Simulation summary

Experiment gives Ni2In (P63/mmc) a volume of 12.97 Å³/atom (diffraction). With DFT (r2SCAN), we obtain for Ni2In intermetallic in #227 a volume of 13.6 Å³/atom.

Experimentally, unstrained HfSiO4 (I41/amd) has a volume of 10.73 Å³/atom (diffraction). Calculations on hafnon (HfSiO4) (+0.5% biaxial strain in the (001) plane) with r²SCAN-L yield a volume of 10.8 Å³/atom.

In the lab, SrRuO3 (Pnma) shows a volume of 12.08 Å³/atom (diffraction). Calculations on strontium ruthenium oxide (SrRuO3) in #62 with PET-OMat-S (machine-learned potential) yield a volume of 12.4 Å³/atom.

Calculations on MgGa2SSe3 in #1 with hybrid DFT (HSE06) yield a volume of 24.9 Å³/atom.